Relaxed structures from a DFT study of Ir on Cu's site in Cu2O (Pn-3m)

They can include metastable forms and reference structures, such as a clean host or a free molecule. Learned potentials proposed many of the starting structures, and made any amorphous part.

A periodic cell (Cu79IrO40, charge -2), relaxed in r2SCAN:
120
Lattice="4.2466 8.4931 8.4931 8.4931 -4.2466 8.4931 4.2466 8.4931 -8.4931" pbc="T T T"
Cu 6.399 10.568 -4.264
Cu 6.424 6.257 -4.209
O 5.318 9.524 -3.179
O 5.329 5.236 -3.13
Cu 8.458 10.698 -2.176
Cu 6.459 4.172 -2.128
Cu 4.287 6.341 -2.083
Cu 8.572 6.256 -2.112
Cu 6.392 8.437 -2.145
O 3.242 3.222 -1.143
O 7.468 7.357 -1.107
O 7.421 11.798 -1.112
Cu 2.203 2.153 -0.058
Cu 8.464 8.516 -0.076
Cu 8.584 4.245 -0.029
Cu 4.257 4.277 -0.017
Cu 10.71 6.277 -0.029
Cu 6.384 6.357 0.011
Cu 4.274 8.541 0.006
Cu 6.379 10.715 -0.044
Cu 8.495 12.831 -0.018
O 5.398 1.109 0.98
O 5.341 9.636 1.038
O 9.482 9.651 0.967
O 5.277 5.344 1.096
O 9.475 5.392 1.096
O 9.604 13.792 1.095
O 1.26 1.148 1.156
Cu 8.585 2.127 1.932
Cu 10.732 4.236 1.924
Cu 12.63 6.27 2.014
Cu 10.429 8.46 1.994
Cu 8.449 10.731 2.046
Cu 8.46 15.016 1.953
Cu 2.191 -0.09 2.138
Cu 4.309 2.131 2.067
Cu 2.168 4.222 2.119
Cu 6.381 4.22 2.065
Cu 6.31 8.526 2.149
Cu 10.657 12.733 2.144
Cu 4.207 6.362 2.215
Cu 8.342 6.358 2.159
O 7.459 3.087 3.048
O 11.374 7.227 2.973
O 7.386 11.807 3.101
O 3.229 -1.2 3.182
O 3.236 3.143 3.173
O 11.649 3.191 3.219
O 7.247 7.377 3.247
O 11.717 11.67 3.21
Cu 12.491 8.239 4.005
Cu 6.356 2.081 4.136
Cu 4.23 -0.039 4.211
Cu 8.434 -0.03 4.211
Cu 10.579 2.119 4.241
Cu 8.437 4.139 4.204
Cu 10.409 6.233 4.179
Cu 8.376 8.45 4.23
Cu 10.62 10.574 4.207
Cu 6.355 10.716 4.171
Cu 8.48 12.758 4.24
Cu 12.717 4.208 4.295
Cu 4.138 4.29 4.321
Cu 12.838 12.65 4.32
Cu 6.148 6.4 4.372
O 13.596 9.242 5.024
O 5.243 1.107 5.243
O 9.522 9.493 5.225
O 9.494 1.04 5.272
O 9.443 5.189 5.34
O 5.342 9.672 5.273
O 13.931 13.635 5.429
O 5.031 5.431 5.465
Cu 14.736 8.392 6.22
Cu 12.82 10.458 6.224
Cu 10.613 0.004 6.307
Cu 6.326 0.084 6.335
Cu 8.419 2.141 6.297
Cu 10.601 8.473 6.333
Cu 8.531 10.622 6.294
Cu 10.593 4.184 6.374
Cu 6.217 4.361 6.382
Cu 8.443 6.338 6.377
Cu 12.746 6.359 6.375
Cu 8.455 -2.216 6.517
Cu 6.198 8.516 6.488
O 14.961 10.908 6.507
Cu 4.237 6.771 6.708
Cu 15.219 12.855 6.75
O 7.384 3.274 7.327
O 11.875 11.624 7.339
O 7.39 -0.943 7.416
O 11.723 3.195 7.449
O 11.675 7.437 7.43
O 7.465 7.477 7.42
Cu 6.331 2.203 8.402
Cu 8.5 4.24 8.433
Cu 6.223 6.512 8.449
Cu 8.588 8.51 8.428
Cu 12.825 8.56 8.357
Cu 10.762 10.597 8.386
Ir 8.498 -4.221 8.475
Cu 8.489 0.081 8.456
Cu 10.67 2.131 8.524
Cu 10.642 6.343 8.495
Cu 15.21 11.013 8.499
O 13.944 9.69 9.29
O 9.626 5.205 9.534
O 9.591 1.053 9.556
Cu 14.881 8.628 10.462
Cu 8.534 2.12 10.628
Cu 8.563 6.256 10.612
Cu 12.725 6.392 10.617
Cu 10.603 8.478 10.582
Cu 10.642 4.17 10.685
O 11.589 7.378 11.688
O 11.662 3.151 11.836
Cu 10.532 1.982 12.752
Cu 12.728 4.278 12.843
Cu 10.61 6.265 12.799

A periodic cell (Cu79IrO40, charge -1, atomic moments summing to 1 μB), relaxed in r2SCAN:
120
Lattice="4.2466 8.4931 8.4931 8.4931 -4.2466 8.4931 4.2466 8.4931 -8.4931" pbc="T T T"
Cu 6.381 6.361 -4.239
Cu 4.259 8.511 -4.206
Cu 6.399 10.626 -4.242
O 5.289 5.321 -3.194
O 5.34 9.574 -3.166
Cu 6.35 4.24 -2.151
Cu 4.234 6.391 -2.135
Cu 8.47 6.378 -2.142
Cu 6.388 8.5 -2.105
Cu 8.492 10.612 -2.117
O 3.216 3.225 -1.144
O 7.419 11.676 -1.07
O 7.433 7.42 -1.046
Ir 0.003 0.003 0.003
Cu 6.371 2.124 0
Cu 2.184 2.175 -0.05
Cu 8.46 4.219 -0.017
Cu 4.254 4.251 -0.029
Cu 10.768 6.217 -0.001
Cu 6.374 6.353 0.01
Cu 4.25 8.494 -0.001
Cu 8.502 8.484 -0.002
Cu 6.375 10.606 -0.001
Cu 8.482 12.724 0.001
O 9.542 5.261 1.025
O 9.537 13.788 1.047
O 5.332 1.081 1.097
O 1.225 1.172 1.138
O 5.302 5.293 1.063
O 5.317 9.542 1.061
O 9.557 9.553 1.05
Cu 10.78 4.241 1.971
Cu 8.516 15.046 1.972
Cu 4.273 2.156 2.147
Cu 2.145 4.251 2.127
Cu 6.384 4.258 2.13
Cu 4.226 6.348 2.117
Cu 8.509 6.332 2.089
Cu 12.753 6.371 2.126
Cu 6.38 8.474 2.114
Cu 10.601 8.481 2.111
Cu 8.494 10.603 2.12
Cu 10.599 12.742 2.102
Cu 2.175 -0.013 2.154
Cu 8.483 2.126 2.171
Cu 6.361 12.7 2.173
O 7.452 7.4 3.149
O 3.224 -1.084 3.218
O 3.213 3.217 3.209
O 7.437 3.213 3.213
O 11.71 3.214 3.218
O 11.645 7.406 3.168
O 7.442 11.643 3.208
O 11.658 11.674 3.163
Cu 8.499 0.015 4.236
Cu 10.631 2.158 4.245
Cu 6.397 6.371 4.24
Cu 4.238 8.477 4.209
Cu 8.495 8.475 4.208
Cu 12.713 8.469 4.221
Cu 6.357 10.582 4.249
Cu 10.604 10.596 4.214
Cu 12.711 12.742 4.223
Cu 4.276 -0.004 4.269
Cu 6.383 2.145 4.277
Cu 4.279 4.273 4.273
Cu 8.494 4.263 4.284
Cu 10.593 6.369 4.253
Cu 8.489 12.726 4.256
O 5.329 1.067 5.329
O 9.545 1.097 5.283
O 5.343 5.338 5.327
O 9.538 5.337 5.342
O 5.28 9.529 5.279
O 9.551 9.527 5.278
O 13.778 9.526 5.285
O 13.765 13.822 5.273
Cu 10.627 0.041 6.319
Cu 8.505 10.615 6.32
Cu 12.716 10.586 6.347
Cu 14.813 12.753 6.34
Cu 6.389 0.001 6.389
Cu 8.494 2.137 6.372
Cu 6.388 4.261 6.382
Cu 10.611 4.266 6.378
Cu 4.237 6.375 6.368
Cu 8.481 6.407 6.401
Cu 12.763 6.391 6.376
Cu 10.605 8.482 6.361
Cu 14.844 8.491 6.367
Cu 8.474 -2.301 6.523
Cu 6.209 8.501 6.527
O 7.451 -1.044 7.446
O 7.433 3.189 7.441
O 11.673 3.199 7.432
O 11.687 7.448 7.429
O 15.767 11.574 7.359
O 11.656 11.66 7.395
O 7.45 7.477 7.466
Cu 8.508 0.018 8.492
Cu 6.371 2.126 8.494
Cu 10.614 2.136 8.495
Cu 8.49 4.256 8.495
Cu 10.616 6.387 8.481
Cu 6.222 6.525 8.495
Cu 8.53 8.521 8.509
Cu 12.735 8.49 8.521
Cu 14.808 10.567 8.543
O 9.559 5.319 9.539
O 9.571 1.066 9.563
O 13.774 9.516 9.635
Cu 8.497 2.13 10.609
Cu 10.603 4.238 10.598
Cu 8.521 6.361 10.634
Cu 12.755 6.35 10.627
Cu 10.637 8.501 10.642
O 11.652 3.167 11.661
O 11.698 7.419 11.685
Cu 10.593 2.118 12.738
Cu 10.608 6.377 12.73

A periodic cell (Cu79IrO40, charge +1, atomic moments summing to 1 μB), relaxed in r2SCAN:
120
Lattice="4.2466 8.4931 8.4931 8.4931 -4.2466 8.4931 4.2466 8.4931 -8.4931" pbc="T T T"
Cu 6.389 6.361 -4.228
Cu 4.272 8.53 -4.214
Cu 6.402 10.634 -4.221
O 5.259 5.325 -3.221
O 5.336 9.583 -3.152
Cu 6.317 4.244 -2.172
Cu 2.148 4.293 -2.153
Cu 4.225 6.405 -2.151
Cu 8.457 6.381 -2.154
Cu 6.384 8.506 -2.09
Cu 8.505 10.609 -2.106
O 3.191 3.205 -1.104
O 7.398 11.66 -1.078
O 7.443 7.426 -1.039
Ir 0.002 0.003 0
Cu 6.371 2.125 0.001
Cu 2.187 2.161 0.019
Cu 4.258 4.245 -0.028
Cu 8.465 4.214 -0.049
Cu 10.786 6.2 -0.005
Cu 6.379 6.356 0.007
Cu 4.25 8.497 -0.002
Cu 8.494 8.501 0.012
Cu 6.363 10.593 0.007
Cu 8.45 12.729 -0.017
O 9.56 5.252 0.997
O 9.502 13.821 1.019
O 5.358 1.069 1.114
O 5.317 5.285 1.054
O 5.32 9.523 1.081
O 9.556 9.567 1.063
O 1.214 1.109 1.161
Cu 10.775 4.24 1.948
Cu 8.501 15.05 1.958
Cu 8.498 2.124 2.15
Cu 2.154 4.26 2.136
Cu 6.393 4.25 2.125
Cu 4.241 6.345 2.107
Cu 8.528 6.317 2.084
Cu 12.77 6.371 2.127
Cu 6.384 8.457 2.133
Cu 10.606 8.496 2.122
Cu 8.479 10.606 2.13
Cu 6.348 12.696 2.15
Cu 10.573 12.777 2.085
Cu 2.24 0.031 2.226
Cu 4.29 2.139 2.16
O 11.614 11.671 3.126
O 3.216 3.204 3.207
O 7.452 3.204 3.202
O 11.728 3.246 3.176
O 7.467 7.38 3.156
O 11.657 7.405 3.16
O 7.401 11.629 3.211
O 3.262 -1.082 3.26
Cu 8.537 0.016 4.246
Cu 10.641 2.183 4.211
Cu 6.393 6.354 4.235
Cu 8.496 8.471 4.215
Cu 12.712 8.478 4.222
Cu 10.586 10.599 4.212
Cu 8.45 12.724 4.246
Cu 12.671 12.742 4.181
Cu 4.317 -0.002 4.31
Cu 6.402 2.141 4.279
Cu 4.279 4.264 4.272
Cu 8.491 4.27 4.277
Cu 10.595 6.388 4.259
Cu 6.347 10.559 4.28
O 13.725 13.823 5.232
O 9.588 1.112 5.278
O 5.331 5.338 5.336
O 9.52 5.361 5.337
O 5.262 9.499 5.318
O 9.536 9.537 5.29
O 13.774 9.541 5.287
O 5.374 1.068 5.365
Cu 8.49 10.616 6.342
Cu 12.698 10.605 6.332
Cu 14.749 12.713 6.267
Cu 6.417 -0.036 6.406
Cu 8.509 2.134 6.36
Cu 6.384 4.246 6.372
Cu 10.605 4.285 6.358
Cu 4.218 6.374 6.368
Cu 8.461 6.425 6.409
Cu 12.747 6.397 6.387
Cu 10.595 8.492 6.368
Cu 14.835 8.485 6.357
Cu 8.493 -2.3 6.535
Cu 6.211 8.501 6.545
O 15.775 11.636 7.334
O 7.435 3.175 7.428
O 11.672 3.222 7.41
O 11.671 7.457 7.438
O 11.63 11.674 7.379
O 7.488 -1.077 7.475
O 7.429 7.49 7.495
Cu 8.539 0.015 8.511
Cu 6.372 2.126 8.493
Cu 10.629 2.151 8.483
Cu 8.496 4.24 8.479
Cu 10.609 6.386 8.486
Cu 6.203 6.543 8.497
Cu 8.522 8.529 8.542
Cu 12.73 8.497 8.519
Cu 14.802 10.582 8.474
O 9.545 5.315 9.532
O 9.594 1.083 9.568
O 13.798 9.538 9.595
Cu 8.486 2.133 10.597
Cu 10.605 4.236 10.582
Cu 12.764 6.338 10.642
Cu 8.53 6.359 10.646
Cu 10.671 8.498 10.665
O 11.655 3.161 11.646
O 11.728 7.415 11.713
Cu 10.589 2.113 12.718
Cu 12.719 4.215 12.707
Cu 10.598 6.38 12.72

A periodic cell (Cu35IrO18, charge +2, net moment 2 μB), relaxed in HSE06 with forces of up to 0.12 eV/Å left:
54
Lattice="0 -4.2466 -8.4931 -8.4931 0 4.2466 -4.2466 8.4931 0" pbc="T T T"
O -3.236 1.1 -7.496
Cu -4.219 -2.17 -6.463
Cu -4.249 2.244 -6.477
Cu -6.245 4.236 -6.508
Cu -2.177 0.035 -6.432
O -5.274 -1.106 -5.397
O -1.111 -1.042 -5.389
O -5.251 3.261 -5.322
O -9.559 3.265 -5.234
Cu -6.309 -2.12 -4.265
Cu -2.104 -2.081 -4.252
Cu -4.26 -0.008 -4.323
Cu -6.327 2.189 -4.276
Ir -8.487 -4.244 -4.247
Cu -8.443 0.017 -4.237
Cu -2.123 2.121 -4.247
Cu -10.73 2.272 -4.233
Cu -8.46 4.307 -4.181
Cu -4.19 4.267 -4.205
O -7.395 1.121 -3.222
O -3.246 1.081 -3.239
O -7.343 -3.165 -3.134
O -7.356 5.35 -3.144
Cu -6.396 -0.002 -2.169
Cu -2.2 -0.006 -2.192
Cu -8.465 -2.097 -2.124
Cu -4.243 -2.123 -2.125
Cu -8.446 2.128 -2.104
Cu -4.289 2.118 -2.144
Cu -6.338 4.25 -2.079
Cu -10.536 4.251 -2.054
Cu -4.267 6.347 -2.125
O -5.377 -1.102 -1.105
O -5.385 7.416 -1.112
O -5.338 3.127 -1.026
O -9.492 3.16 -1.007
Cu -4.27 -0.06 -0.07
Cu -8.542 -0.02 -0.043
Cu -1.999 1.977 -0.017
Cu -6.406 2.059 0.027
Cu -4.288 4.231 -0.012
Cu -10.629 6.329 0.003
Cu -6.422 6.369 0.013
Cu -8.476 4.253 0.072
O -3.17 0.983 0.982
O -7.481 0.986 1.073
O -11.623 5.29 1.14
O -7.46 5.353 1.143
Cu -6.367 4.247 2.119
Cu -8.482 2.005 2.228
Cu -10.556 4.213 2.183
Cu -8.512 6.418 2.211
Cu -6.485 0.013 2.259
O -9.495 3.15 3.246

A periodic cell (Cu35IrO18, charge +1, net moment 1 μB), relaxed in HSE06:
54
Lattice="0 -4.2466 -8.4931 -8.4931 0 4.2466 -4.2466 8.4931 0" pbc="T T T"
O -3.244 1.113 -7.491
Cu -4.215 -2.173 -6.464
Cu -4.249 2.295 -6.51
Cu -6.241 4.247 -6.502
Cu -2.176 0.042 -6.443
O -5.276 -1.11 -5.407
O -1.113 -1.055 -5.419
O -5.236 3.277 -5.316
O -9.56 3.263 -5.231
Cu -6.293 -2.119 -4.254
Cu -2.108 -2.09 -4.274
Cu -4.273 -0.005 -4.334
Cu -6.317 2.197 -4.285
Ir -8.488 -4.244 -4.247
Cu -8.438 0.013 -4.245
Cu -2.122 2.122 -4.247
Cu -10.75 2.291 -4.235
Cu -8.456 4.302 -4.185
Cu -4.184 4.286 -4.189
O -3.278 1.105 -3.261
O -7.383 1.12 -3.236
O -7.356 5.349 -3.152
O -7.282 -3.165 -3.097
Cu -6.388 0 -2.168
Cu -2.238 0.005 -2.226
Cu -8.452 -2.11 -2.142
Cu -4.244 -2.123 -2.124
Cu -8.428 2.12 -2.109
Cu -4.306 2.126 -2.139
Cu -6.345 4.247 -2.08
Cu -4.28 6.36 -2.106
Cu -10.495 4.243 -2.021
O -5.376 -1.102 -1.096
O -5.448 7.416 -1.15
O -9.459 3.139 -0.986
O -5.35 3.128 -1.011
Cu -4.274 -0.055 -0.065
Cu -8.549 -0.039 -0.06
Cu -6.415 2.05 0.036
Cu -1.979 1.958 -0.015
Cu -4.294 4.236 -0.005
Cu -10.625 6.337 0.025
Cu -6.438 6.368 0.004
Cu -8.462 4.25 0.084
O -3.169 0.985 0.98
O -7.496 0.97 1.067
O -11.621 5.303 1.171
O -7.457 5.357 1.153
Cu -6.366 4.247 2.12
Cu -10.557 4.206 2.193
Cu -8.515 6.421 2.212
Cu -6.489 0.001 2.253
Cu -8.482 1.954 2.261
O -9.487 3.136 3.24

A periodic cell (Cu35IrO18, net moment 2 μB), relaxed in HSE06:
54
Lattice="0 -4.2466 -8.4931 -8.4931 0 4.2466 -4.2466 8.4931 0" pbc="T T T"
O -3.212 1.089 -7.463
Cu -4.233 2.265 -6.473
Cu -6.258 4.242 -6.466
Cu -4.217 -2.16 -6.437
Cu -2.157 0.011 -6.425
O -5.253 -1.068 -5.39
O -1.101 -1.078 -5.393
O -9.544 3.253 -5.26
O -5.246 3.251 -5.283
Cu -6.294 -2.095 -4.282
Cu -2.115 -2.109 -4.265
Cu -8.463 0.007 -4.259
Cu -4.247 0.022 -4.307
Cu -6.324 2.174 -4.264
Ir -8.488 -4.245 -4.247
Cu -10.722 2.267 -4.236
Cu -8.448 4.286 -4.214
Cu -4.196 4.285 -4.19
O -7.395 1.091 -3.235
O -3.245 1.111 -3.22
O -7.376 5.335 -3.154
O -7.276 -3.136 -3.124
Cu -8.475 -2.129 -2.159
Cu -6.379 -0.002 -2.165
Cu -2.207 0.015 -2.181
Cu -4.243 -2.123 -2.124
Cu -8.45 2.108 -2.132
Cu -4.284 2.139 -2.116
Cu -10.525 4.233 -2.067
Cu -6.353 4.25 -2.083
Cu -4.257 6.378 -2.089
O -5.356 -1.087 -1.094
O -5.454 7.387 -1.123
O -9.49 3.134 -1.028
O -5.338 3.156 -1.013
Cu -8.538 -0.038 -0.059
Cu -4.282 -0.038 -0.036
Cu -2.009 1.982 -0.013
Cu -10.614 2.123 0
Cu -6.409 2.073 0.015
Cu -4.27 4.242 0.01
Cu -6.436 6.344 0.031
Cu -10.618 6.357 0.016
Cu -8.488 4.225 0.057
O -7.487 0.996 1.034
O -3.185 0.995 1.01
O -11.633 5.326 1.143
O -7.48 5.316 1.137
Cu -6.367 4.247 2.12
Cu -6.473 0.006 2.217
Cu -8.498 1.983 2.224
Cu -10.576 4.237 2.174
Cu -8.514 6.408 2.186
O -9.52 3.16 3.212

A periodic cell (Cu35IrO18, charge -1, net moment 1 μB), relaxed in HSE06 with forces of up to 0.23 eV/Å left:
54
Lattice="0 -4.2466 -8.4931 -8.4931 0 4.2466 -4.2466 8.4931 0" pbc="T T T"
O -3.196 1.059 -7.436
Cu -4.231 -2.158 -6.424
Cu -2.151 -0.021 -6.413
Cu -4.233 2.243 -6.438
Cu -6.265 4.243 -6.447
O -5.253 -1.056 -5.381
O -1.096 -1.101 -5.378
O -9.512 3.249 -5.275
O -5.256 3.241 -5.236
Cu -6.307 -2.102 -4.307
Cu -2.118 -2.121 -4.253
Cu -8.481 0.008 -4.272
Cu -4.242 0.028 -4.301
Ir -8.487 -4.244 -4.246
Cu -2.122 2.122 -4.246
Cu -10.693 2.239 -4.238
Cu -6.335 2.164 -4.239
Cu -8.43 4.274 -4.223
Cu -4.199 4.286 -4.178
O -7.412 1.075 -3.232
O -3.238 1.11 -3.211
O -7.265 -3.122 -3.122
O -7.381 5.329 -3.144
Cu -8.499 -2.153 -2.173
Cu -6.385 -0.007 -2.17
Cu -2.186 0.038 -2.162
Cu -4.243 -2.123 -2.124
Cu -8.46 2.104 -2.137
Cu -4.274 2.142 -2.111
Cu -10.546 4.21 -2.085
Cu -6.348 4.256 -2.078
Cu -4.234 6.403 -2.074
O -5.351 -1.08 -1.104
O -5.463 7.375 -1.123
O -9.499 3.134 -1.036
O -5.322 3.173 -1.016
Cu -8.535 -0.039 -0.07
Cu -4.301 -0.026 -0.027
Cu -2.037 2.011 -0.012
Cu -6.399 2.082 -0.009
Cu -4.253 4.241 0.022
Cu -10.615 6.369 0.004
Cu -8.493 4.218 0.051
Cu -6.423 6.351 0.055
O -7.476 1.004 0.988
O -3.217 0.998 1.024
O -11.639 5.35 1.129
O -7.478 5.303 1.127
Cu -6.366 4.247 2.12
Cu -6.464 0.005 2.198
Cu -8.497 2.005 2.189
Cu -10.583 4.269 2.162
Cu -8.5 6.404 2.172
O -9.536 3.191 3.183

A periodic cell (Cu35IrO18, charge -2), relaxed in HSE06:
54
Lattice="0 -4.2466 -8.4931 -8.4931 0 4.2466 -4.2466 8.4931 0" pbc="T T T"
O -3.139 1.027 -7.308
Cu -4.245 2.23 -6.4
Cu -6.275 4.26 -6.448
Cu -4.276 -2.063 -6.333
Cu -2.1 -0.052 -6.255
O -5.315 -0.966 -5.273
O -1.071 -1.11 -5.153
O -5.289 3.232 -5.218
Cu -8.624 4.041 -4.444
Cu -6.372 -2.089 -4.261
Cu -10.805 2.193 -4.297
Cu -2.229 -2.226 -4.2
Cu -8.483 0.043 -4.232
Cu -4.201 0.029 -4.165
Cu -6.336 2.121 -4.19
Cu -2.104 2.09 -4.16
Cu -4.272 4.345 -4.156
O -7.654 5.09 -3.343
O -7.365 -3.117 -3.094
O -7.375 1.015 -3.127
O -3.099 1.013 -3.056
Cu -6.435 4.233 -2.224
Cu -8.473 6.271 -2.156
Cu -6.292 -0.052 -2.075
Cu -8.475 2.076 -2.083
Cu -4.17 2.163 -2.105
Cu -10.595 4.206 -2.092
Cu -8.504 -2.128 -2.026
O -6.248 6.707 -1.886
Cu -4.286 6.711 -1.854
Cu -1.792 0.137 -1.773
O -5.24 3.314 -1.132
O -5.21 -1.108 -1.02
O -9.547 3.138 -1.013
Cu -6.3 2.238 -0.07
Cu -8.41 4.253 -0.05
Cu -4.169 0.013 0.018
Ir -0.018 0.007 -0.033
Cu -2.025 2.095 -0.005
Cu -4.201 4.323 0.019
Cu -10.625 6.412 0.043
Cu -8.487 0.036 0.075
Cu -6.019 6.723 0.067
O -7.256 5.353 0.887
O -7.387 1.204 0.984
O -3.204 1.14 1.103
O -11.777 5.485 1.146
Cu -8.409 6.304 1.947
Cu -6.318 4.32 2.073
Cu -10.674 4.391 2.138
Cu -6.55 -0.002 2.174
Cu -8.501 2.112 2.197
O -9.619 7.238 2.96
O -9.578 3.317 3.161

A periodic cell (Cu35IrO18, charge -2, net moment 2 μB), relaxed in HSE06 with forces of up to 0.16 eV/Å left:
54
Lattice="0 -4.2466 -8.4931 -8.4931 0 4.2466 -4.2466 8.4931 0" pbc="T T T"
O -3.156 1.053 -7.339
Cu -4.236 2.285 -6.458
Cu -6.228 4.283 -6.488
Cu -4.24 -2.057 -6.36
Cu -2.121 -0.012 -6.258
O -5.306 -0.963 -5.326
O -5.268 3.261 -5.26
O -1.11 -1.086 -5.159
Cu -8.661 4.012 -4.465
Cu -10.822 2.204 -4.304
Cu -2.247 -2.22 -4.171
Cu -6.332 -2.047 -4.238
Cu -4.204 0.003 -4.177
Cu -8.442 0.061 -4.212
Cu -6.312 2.154 -4.211
Cu -4.271 4.352 -4.151
Cu -2.111 2.06 -4.143
O -7.685 5.037 -3.371
O -3.12 0.988 -3.051
O -7.338 1.053 -3.124
O -7.307 -3.034 -3.029
Cu -6.439 4.235 -2.224
Cu -6.285 -0.047 -2.066
Cu -8.459 2.084 -2.068
Cu -4.184 2.137 -2.1
Cu -10.571 4.245 -2.051
Cu -8.458 6.259 -2.144
Cu -8.479 -2.076 -1.989
O -6.28 6.63 -1.966
Cu -1.802 0.107 -1.789
Cu -4.285 6.717 -1.839
O -5.253 3.283 -1.128
O -5.235 -1.124 -1.001
O -9.56 3.11 -0.997
Cu -8.421 4.252 -0.06
Cu -4.147 -0.012 -0.003
Cu -1.98 2.065 -0.005
Cu -6.311 2.227 -0.044
Cu -4.224 4.323 0.004
Cu -6.036 6.726 0.035
Cu -8.514 0.033 0.094
Cu -10.646 6.388 0.059
O -7.276 5.367 0.876
O -7.404 1.197 1.023
O -3.173 1.131 1.075
O -11.774 5.454 1.184
Cu -8.447 6.301 1.927
Cu -6.318 4.333 2.04
Cu -6.567 -0.004 2.178
Cu -10.666 4.355 2.166
Cu -8.494 2.088 2.251
O -9.673 7.228 2.942
O -9.545 3.307 3.205
Ir -8.497 0.027 4.234

A periodic cell (Cu35IrO18, charge -2), relaxed in HSE06 with forces of up to 0.31 eV/Å left:
54
Lattice="0 -4.2466 -8.4931 -8.4931 0 4.2466 -4.2466 8.4931 0" pbc="T T T"
O -3.127 1.022 -7.308
Cu -6.282 4.253 -6.455
Cu -4.244 2.228 -6.408
Cu -4.284 -2.065 -6.333
Cu -2.101 -0.059 -6.246
O -5.318 -0.962 -5.271
O -5.282 3.237 -5.218
O -1.076 -1.114 -5.137
Cu -8.629 4.041 -4.441
Cu -6.38 -2.082 -4.261
Cu -10.778 2.176 -4.297
Cu -2.242 -2.221 -4.184
Cu -4.201 0.024 -4.158
Cu -8.477 0.054 -4.227
Cu -6.331 2.136 -4.186
Cu -2.113 2.087 -4.149
Cu -4.264 4.34 -4.149
O -7.672 5.095 -3.333
O -7.377 -3.108 -3.095
O -7.381 1.04 -3.123
O -3.1 1.001 -3.045
Cu -6.439 4.246 -2.218
Cu -8.503 6.268 -2.163
Cu -6.301 -0.037 -2.078
Cu -8.486 2.098 -2.078
Cu -4.169 2.159 -2.099
Cu -10.617 4.209 -2.085
Cu -8.518 -2.127 -2.021
O -6.202 6.68 -1.91
Cu -1.793 0.123 -1.775
Cu -4.255 6.719 -1.835
O -5.237 3.322 -1.135
O -5.225 -1.109 -1.031
O -9.565 3.149 -1
Cu -6.302 2.244 -0.081
Cu -4.184 0.012 0.009
Ir -0.02 -0.002 -0.042
Cu -2.024 2.086 -0.006
Cu -8.415 4.261 -0.048
Cu -4.192 4.321 0.019
Cu -10.626 6.4 0.04
Cu -8.488 0.038 0.073
Cu -6.018 6.722 0.055
O -7.248 5.358 0.877
O -7.381 1.202 0.974
O -3.221 1.135 1.098
O -11.766 5.474 1.155
Cu -8.401 6.305 1.939
Cu -6.528 -0.009 2.144
Cu -6.312 4.325 2.067
Cu -10.659 4.382 2.144
Cu -8.497 2.108 2.189
O -9.611 7.236 2.954
O -9.562 3.313 3.169

A periodic cell (Cu35IrO18, charge +1, net moment 3 μB), relaxed in HSE06:
54
Lattice="0 -4.2466 -8.4931 -8.4931 0 4.2466 -4.2466 8.4931 0" pbc="T T T"
O -3.22 1.093 -7.473
Cu -6.296 4.244 -6.455
Cu -4.236 -2.166 -6.439
Cu -2.17 0.022 -6.421
Cu -4.25 2.211 -6.433
O -5.289 -1.1 -5.377
O -1.108 -1.047 -5.373
O -9.536 3.248 -5.252
O -5.268 3.248 -5.298
Cu -6.331 -2.132 -4.273
Cu -2.114 -2.091 -4.253
Cu -4.268 -0.001 -4.314
Cu -6.337 2.173 -4.26
Ir -8.487 -4.244 -4.247
Cu -8.46 0.008 -4.247
Cu -10.692 2.238 -4.239
Cu -8.446 4.289 -4.199
Cu -4.201 4.266 -4.206
O -7.406 1.097 -3.219
O -3.25 1.089 -3.239
O -7.348 -3.174 -3.123
O -7.368 5.344 -3.146
Cu -6.392 -0.006 -2.162
Cu -2.196 0.021 -2.185
Cu -8.497 -2.118 -2.126
Cu -4.243 -2.123 -2.124
Cu -8.45 2.119 -2.11
Cu -4.284 2.127 -2.138
Cu -10.537 4.226 -2.062
Cu -6.34 4.253 -2.085
Cu -4.236 6.368 -2.121
O -5.365 -1.097 -1.102
O -5.382 7.426 -1.123
O -9.486 3.155 -1.009
O -5.327 3.15 -1.029
Cu -4.284 -0.042 -0.05
Cu -8.533 -0.019 -0.043
Cu -2.038 2.011 -0.011
Cu -10.614 2.122 -0.001
Cu -6.396 2.074 0.011
Cu -4.272 4.241 -0.004
Cu -10.62 6.339 0.005
Cu -6.4 6.381 0.023
Cu -8.466 4.247 0.063
O -7.465 0.999 1.049
O -3.193 1 1.001
O -11.627 5.296 1.124
O -7.443 5.347 1.124
Cu -6.366 4.247 2.12
Cu -6.435 0.004 2.206
Cu -8.481 2.037 2.183
Cu -10.563 4.227 2.17
Cu -8.495 6.413 2.187
O -9.511 3.157 3.222

A periodic cell (Cu35IrO18, charge +2, net moment 2 μB), relaxed in DD-RSH-CAM with forces of up to 0.23 eV/Å left:
54
Lattice="0 -4.2466 -8.4931 -8.4931 0 4.2466 -4.2466 8.4931 0" pbc="T T T"
O -3.249 1.125 -7.523
Cu -4.259 2.324 -6.554
Cu -6.165 4.264 -6.56
Cu -4.221 -2.153 -6.414
Cu -6.373 -0.021 -6.356
Cu -2.212 0.067 -6.435
O -1.174 -1.01 -5.377
O -5.319 -1.127 -5.336
O -9.533 3.235 -5.294
O -5.25 3.257 -5.324
Cu -2.147 -2.081 -4.254
Cu -4.277 -0.018 -4.279
Cu -6.311 2.169 -4.28
Cu -10.764 2.315 -4.283
Ir -8.455 -4.216 -4.249
Cu -6.329 -2.119 -4.166
Cu -8.446 0.01 -4.227
Cu -2.124 2.105 -4.235
Cu -8.469 4.28 -4.23
Cu -4.175 4.267 -4.201
O -7.398 1.116 -3.224
O -3.242 1.075 -3.219
O -7.415 5.331 -3.178
O -7.301 -3.08 -2.986
Cu -4.273 -2.118 -2.154
Cu -6.383 0.003 -2.166
Cu -2.191 -0.023 -2.188
Cu -8.49 -2.034 -2.072
Cu -8.453 2.123 -2.123
Cu -4.282 2.114 -2.13
Cu -6.372 4.257 -2.098
Cu -4.265 6.307 -2.146
Cu -10.53 4.251 -2.009
O -5.408 7.355 -1.179
O -5.352 -1.077 -1.096
O -5.338 3.141 -1.055
O -9.495 3.127 -1.006
Cu -8.565 -0.006 -0.034
Cu -4.261 -0.04 -0.044
Cu -1.969 1.946 0.01
Cu -6.409 2.084 0.005
Cu -4.292 4.237 -0.034
Cu -10.592 6.345 0.024
Cu -6.424 6.34 -0.035
Cu -8.468 4.225 0.058
O -3.178 1.005 1.019
O -7.469 1.002 1.065
O -11.586 5.284 1.141
O -7.429 5.315 1.119
Cu -8.494 6.393 2.147
Cu -6.489 -0.004 2.239
Cu -10.538 4.192 2.174
Cu -8.442 1.958 2.283
O -9.479 3.135 3.25
